DFT results

Crystal; Symmetry; Case; Functional; Remark; Result; experiment
Bi2Te3; R-3m; -; PET-MAD-S 1.6+D3(BJ) (machine-learned potential); -; "elastic tensor component C44 18.88 GPa; isotropic Poisson ratio (VRH) 0.265"; C44 27.38 GPa (single crystal, 300 K, sound velocity)
intermetallic Ru₂IrCo; No. 156; -; MACE-MPA-0 (machine-learned potential); -; "elastic tensor component C44 136.0 GPa; isotropic Poisson ratio (VRH) 0.270; longitudinal sound speed in the polycrystalline material 6.175 km/s; transverse elastic wave velocity in the polycrystal 3.468 km/s; Θ_D (elastic) 483.7 K"; -
ScGaN2; P4/mmm; on the lattice of ScInN2; PET-OMAD-S (machine-learned potential); -; elastic tensor component C44 128.3 GPa; -
fluorite-type PtAl₂; No. 225; -; GGA-PBEsol; -; elastic tensor component C44 45.93 GPa; -
sodium tin oxide (Na₂Sn₂O₃); No. 166; -; SevenNet-0 (machine-learned potential); -; "elastic tensor component C44 6.80 GPa; isotropic Poisson ratio (VRH) 0.265; longitudinal sound speed in the polycrystalline material 3.385 km/s; transverse elastic wave velocity in the polycrystal 1.914 km/s; Θ_D (elastic) 239.3 K"; -
yttrium gallium aluminum oxide (Y₂GaAlO₆); No. 187; -; SevenNet-l3i5 (machine-learned potential); -; "elastic tensor component C44 110.3 GPa; isotropic Poisson ratio (VRH) 0.312; longitudinal sound speed in the polycrystalline material 7.282 km/s; transverse elastic wave velocity in the polycrystal 3.808 km/s; Θ_D (elastic) 547.2 K"; -
intermetallic CsMgBi; No. 129; -; PET-OMAD-S (machine-learned potential); -; "elastic tensor component C44 7.61 GPa; isotropic Poisson ratio (VRH) 0.229; longitudinal sound speed in the polycrystalline material 2.357 km/s; transverse elastic wave velocity in the polycrystal 1.397 km/s; Θ_D (elastic) 137.9 K"; -
hafnium zirconium nitride (Hf₅ZrN₆); No. 187; -; MACE-MPA-0 (machine-learned potential); -; "elastic tensor component C44 126.0 GPa; isotropic Poisson ratio (VRH) 0.262; longitudinal sound speed in the polycrystalline material 6.065 km/s; transverse elastic wave velocity in the polycrystal 3.443 km/s; Θ_D (elastic) 501.1 K"; -
intermetallic LiAg₂Al; No. 225; -; PBE+D3(BJ); -; "elastic tensor component C44 65.71 GPa; isotropic Poisson ratio (VRH) 0.299; longitudinal sound speed in the polycrystalline material 4.532 km/s; transverse elastic wave velocity in the polycrystal 2.428 km/s; Θ_D (elastic) 327.2 K"; -
As1 Mn1 Sb1 V1; No. 156; -; SevenNet-l3i5 (machine-learned potential); -; "elastic tensor component C44 54.77 GPa; isotropic Poisson ratio (VRH) 0.341; longitudinal sound speed in the polycrystalline material 4.308 km/s; transverse elastic wave velocity in the polycrystal 2.114 km/s; Θ_D (elastic) 266.7 K"; -
Al1 As1 In1 Sb1; No. 156; -; PET-OMat-S (machine-learned potential); -; "elastic tensor component C44 21.77 GPa; isotropic Poisson ratio (VRH) 0.274; H_V (empirical estimate) 3.910 GPa; longitudinal sound speed in the polycrystalline material 4.201 km/s; transverse elastic wave velocity in the polycrystal 2.345 km/s; Θ_D (elastic) 250.6 K"; -
ordered Sn₀.₈₁₂₅Si₀.₁₈₇₅; No. 156; -; GFN1-xTB (tight binding); -; elastic tensor component C44 16.25 GPa; -
L12 TaIr3; Pm-3m; -; GGA-PBE; -; "elastic tensor component C44 253.2 GPa; isotropic Poisson ratio (VRH) 0.236; longitudinal sound speed in the polycrystalline material 5.398 km/s; transverse elastic wave velocity in the polycrystal 3.175 km/s; Θ_D (elastic) 423.8 K"; -
Cd6 S5 Se1; No. 156; -; PET-MAD-S 1.6+D3(BJ) (machine-learned potential); -; "elastic tensor component C44 11.75 GPa; isotropic Poisson ratio (VRH) 0.392; longitudinal sound speed in the polycrystalline material 3.991 km/s; transverse elastic wave velocity in the polycrystal 1.681 km/s; Θ_D (elastic) 192.3 K"; -
Ge3C; P3m1; -; GFN1-xTB (tight binding); -; elastic tensor component C44 36.59 GPa; -
scandium yttrium nitride (ScYN₂); No. 123; lattice fixed to that of ScInN₂; SevenNet-l3i5 (machine-learned potential); -; elastic tensor component C44 116.3 GPa; -
scandium copper aluminum oxide (ScCu₂AlO₄); No. 164; -; LDA; -; elastic tensor component C44 27.48 GPa; -
B1 HfN; -; -; RPBE; -; "elastic tensor component C44 116.2 GPa; isotropic Poisson ratio (VRH) 0.260; longitudinal sound speed in the polycrystalline material 5.888 km/s; transverse elastic wave velocity in the polycrystal 3.355 km/s; Θ_D (elastic) 484.7 K"; C44 150 GPa (295 K, neutron scattering), Poisson's ratio 0.25 (cubic), Debye temperature 421 K (B1, calorimetric, computed per mole of metal atoms only, low-temperature specific heat)
BiSbSe2; P3m1; -; PET-OMat-S+D3(BJ) (machine-learned potential); -; elastic tensor component C44 24.79 GPa; -
niobium phosphide (NbP); No. 109; -; MACE-MPA-0+D3(BJ) (machine-learned potential); -; "elastic tensor component C44 111.7 GPa; isotropic Poisson ratio (VRH) 0.296; longitudinal sound speed in the polycrystalline material 7.860 km/s; transverse elastic wave velocity in the polycrystal 4.230 km/s; Θ_D (elastic) 569.3 K"; C44 109 GPa (tetragonal non-centrosymmetric, single crystal, 77 K, ultrasound pulse-echo)
lithium silver zinc germanide (Li₄Ag₂ZnGe); No. 160; -; SevenNet-0 (machine-learned potential); -; "elastic tensor component C44 11.40 GPa; isotropic Poisson ratio (VRH) 0.366; longitudinal sound speed in the polycrystalline material 3.538 km/s; transverse elastic wave velocity in the polycrystal 1.628 km/s; Θ_D (elastic) 217.4 K"; -
intermetallic CoAlNi; No. 156; -; EAM (force field); doubtful: it relaxed to a cell whose proportions differ from the given one's by over 8%; "elastic tensor component C44 30.61 GPa; highest phonon frequency at q = 0 for the cell used in the calculation 310.1 cm-1; isotropic Poisson ratio (VRH) 0.316; longitudinal sound speed in the polycrystalline material 4.656 km/s; transverse elastic wave velocity in the polycrystal 2.414 km/s; Θ_D (elastic) 345.7 K"; -
magnesium cobalt oxide (MgCoO₂); No. 166; -; rigid-ion Morse (force field); -; elastic tensor component C44 92.55 GPa; -
cubic TiC; -; -; GGA-PBE; -; "elastic tensor component C44 168.3 GPa; isotropic Poisson ratio (VRH) 0.213; longitudinal sound speed in the polycrystalline material 10.02 km/s; transverse elastic wave velocity in the polycrystal 6.050 km/s; Θ_D (elastic) 919.1 K"; C44 177 GPa (single crystal), Poisson's ratio 0.19 (bulk value), longitudinal speed of sound 10.09 km/s (ceramic, 96% dense, pulse-echo ultrasonic), transverse speed of sound 6.1 km/s (ceramic, 96% dense, pulse-echo ultrasonic), Debye temperature 935 K (300 K)
Hg2STe; R3m; on the lattice of Cd2STe; MACE-MPA-0 (machine-learned potential); -; "elastic tensor component C44 10.10 GPa; isotropic Poisson ratio (VRH) 0.375; longitudinal sound speed in the polycrystalline material 2.813 km/s; transverse elastic wave velocity in the polycrystal 1.257 km/s; Θ_D (elastic) 134.0 K"; -
lutetium gallium aluminum oxide (Lu₂GaAlO₆); No. 146; -; SevenNet-l3i5 (machine-learned potential); -; "elastic tensor component C44 75.41 GPa; isotropic Poisson ratio (VRH) 0.326; longitudinal sound speed in the polycrystalline material 5.846 km/s; transverse elastic wave velocity in the polycrystal 2.969 km/s; Θ_D (elastic) 440.3 K"; -
Ru; Fm-3m; -; GGA-PBE; -; "elastic tensor component C44 240.8 GPa; isotropic Poisson ratio (VRH) 0.252; longitudinal sound speed in the polycrystalline material 6.740 km/s; transverse elastic wave velocity in the polycrystal 3.879 km/s; Θ_D (elastic) 534.3 K"; "Ru (P63/mmc): transverse speed of sound 3668 m/s, or 3.668 km/s (polycrystal, 293 K); Ru (hcp, P63/mmc): Poisson's ratio 0.25 (298 K, annealed), longitudinal speed of sound 6530 m/s (293 K); Ru (hexagonal, P63/mmc): Debye temperature 600 K"
intermetallic Ti₇Cu₃Al₄; No. 99; -; MACE-MPA-0 (machine-learned potential); -; elastic tensor component C44 93.24 GPa; -
intermetallic CuIr; No. 164; -; MACE-MPA-0 (machine-learned potential); -; "elastic tensor component C44 66.50 GPa; isotropic Poisson ratio (VRH) 0.324; longitudinal sound speed in the polycrystalline material 4.732 km/s; transverse elastic wave velocity in the polycrystal 2.415 km/s; Θ_D (elastic) 338.7 K"; -
intermetallic TaAl; No. 123; -; GGA-PBE; -; elastic tensor component C44 107.1 GPa; -
Hg1 Mg1 Se1 Te1; No. 160; -; PET-MAD-S 1.6+D3(BJ) (machine-learned potential); -; "elastic tensor component C44 13.70 GPa; isotropic Poisson ratio (VRH) 0.351; longitudinal sound speed in the polycrystalline material 3.263 km/s; transverse elastic wave velocity in the polycrystal 1.562 km/s; Θ_D (elastic) 167.3 K"; -
Fe3PtCo4; P4/mmm; -; MACE-MPA-0 (machine-learned potential); -; "elastic tensor component C44 135.9 GPa; isotropic Poisson ratio (VRH) 0.329"; -